Calculated properties

compound	space group	functional	volume [Å³/atom]	experiment
NaAlSi	P4/nmm, No. 129	DFT (PBEsol)	20.5	volume = 21.03 Å³/atom (diffraction)